Calculated properties

| Compound | Symmetry | Case | Functional | Remark | Result | observed |
|---|---|---|---|---|---|---|
| HfV3O8 | Pmmm | - | optB88-vdW | doubtful: it includes the strain energy of another functional's geometry | formation enthalpy -2.99 eV per atom | - |
| Re | P63/mmc | +3% uniaxial strain along [0001], other dimensions held | PBEsol | - | lowest q = 0 optical phonon frequency ν_opt (minus sign if imaginary) 81.21 cm^-1 | - |
| β-CuCl | - | under uniaxial strain of -2% in the [11̄00] direction | PBE+D3(BJ) | - | volume per atom 19.4 Å3/atom | unstrained CuCl (P63mc): volume 21.25 Å³/atom (diffraction) |
| WSSe | - | 2D sheet | HSE06@PBE | - | computed minimum direct band gap 2.218 eV | - |
| Sr2SiN2Cl2 | C2/m | - | rVV10 | doubtful: it includes the strain energy of another functional's geometry | formation enthalpy -1.55 eV per atom | - |
| Sn2GeSiO8 | Cmmm | +2.4% uniaxial strain along [001] | PBEsol | doubtful | static relative permittivity 14.4 | - |
| Ti4CrN5 | Immm | - | vdW-DF2 | - | density of states N(E) averaged over approximately E_F ± 0.2 eV 0.475 states/eV per atom; spin polarisation in the vicinity of the Fermi level -2.51 %; highest spin magnetic moment among all atomic sites 2.419 Bohr magnetons | - |
| Ag₂CuBr₃ | P3̄m1 | - | PET-MAD-S 1.6 (machine-learned potential) | without LO-TO splitting | highest phonon wavenumber at q = 0 (without LO–TO splitting) 148 cm^-1 | - |
| K₃LaBr₆ | Fm3̄m | - | vdW-DF-cx | - | CBM effective mass 0.43 mₑ | - |
| CuRuPCl | Pmm2 | - | LDA | - | density of states N(E) averaged over approximately E_F ± 0.4 eV 0.683 states/eV per atom | - |
| Cd₂SSe | P3m1 | under biaxial strain of -2.4% in the (0001) plane | PBE | - | volume per atom 27.1 Å3/atom | - |
| Sb₄AlP₂As₃ | I4̄m2 | - | r2SCAN | - | density of states N(E) averaged over approximately E_F ± 0.2 eV 0.369 states/eV per atom | - |
| HfTiO4 | Pmn21 | -3% uniaxial strain along [010] | PBEsol | - | CBM effective mass 2.38 mₑ | - |
| Hf₄SnSe₁₀ | - | 2D sheet | LDA | - | electron affinity 5.61 eV | - |
| Cs₂TlFeF₆ | Fm3̄m | strained +3.38% in shear between [110] and [001] | LDA | - | net spin moment 0.50 μB per atom | - |
| WMo₃Se₂Te₆ | P3m1 | under uniaxial strain of -1.5% in the [11̄00] direction | rev-vdW-DF2 | - | mean transverse normal strain 0.310 % | - |
| HfTi₃O₈ | C222 | under biaxial strain of +4.5% in the (010) plane | PBEsol | - | mean in-plane stress (negative in compression) 12.67 GPa | - |
| KLaSiS₄ | P2₁/m | under biaxial strain of +2.4% in the (001) plane | vdW-DF-C09 | - | elastic strain energy 6.175 meV per atom; mean in-plane stress (negative in compression) 1.637 GPa | - |
| AuIn₂ | I4/mmm | - | PBE | - | formation enthalpy -0.10 eV per atom | AuIn2 (Fm-3m): formation enthalpy -18 kcal/mol (298.15 K) |
| TiAlN₂ | Pmmn | - | MACE-MPA-0 (machine-learned potential) | without LO-TO splitting | highest phonon wavenumber at q = 0 (without LO–TO splitting) 658 cm^-1 | - |
| LiMn₃Fe₂O₈ | R3m | P = 3 GPa | RPBE | - | computed band gap 0.00 eV | - |
| YPb₃ | Pm3̄m | - | PBEsol | - | volume per atom 27.8 Å3/atom | volume 27.89 Å³/atom (diffraction) |
| HfZrSn₂Se₈ | - | 2D sheet, in the unit cell of HfZrSn₂S₈ | LDA | - | CBM effective mass 0.45 mₑ | - |
| Co3NiSi4 | R3 | -3% uniaxial strain along [1-100] | PBEsol | - | lattice constant c 7.715 Å; crystallographic density D_x 6.858 g cm⁻³; mean distance to the closest neighbouring atom 2.285 Å; min. Si–1NN distance 2.252 Å; maximum distance from Si to its first-shell neighbors 2.777 Å; mean transverse normal strain 0.888 % | - |
| La₂RuAlO₆ | P4/mmm | P = 8 GPa | PBE | - | density of states N(E) averaged over approximately E_F ± 0.2 eV 0.341 states/eV per atom | - |
| PtIr3GeSi3 | Pm | - | MACE-MPA-0 (machine-learned potential) | - | bulk modulus K 202 GPa | - |
| NiSi | F-43m | - | PET-OMat-S (machine-learned potential) | - | volume per atom 17.0 Å3/atom | NiSi (Pnma): volume 12.15 Å³/atom (diffraction) |
| CdHgS₂ | R3m | - | PBE | - | formation enthalpy -0.38 eV per atom | - |
| SrSc₂NbO₆ | R32 | - | PBE | doubtful: it includes the strain energy of another functional's geometry | formation enthalpy -2.85 eV per atom | - |
| W3MoO12 | P4/mmm | +2.4% biaxial strain in the (110) plane | r2SCAN | doubtful | elastic strain energy 20.77 meV per atom | - |
| PbCdS₂ | P3m1 | P = 1 GPa | CHGNet 0.3.0 (machine-learned potential) | - | volume per atom 29.2 Å3/atom | - |
| Mg₅Zn₂O₇ | C2/m | under biaxial strain of +3% in the (100) plane | MACE-MPA-0+D3(BJ) (machine-learned potential) | - | elastic strain energy 17.09 meV per atom; mean in-plane stress (negative in compression) 9.120 GPa | - |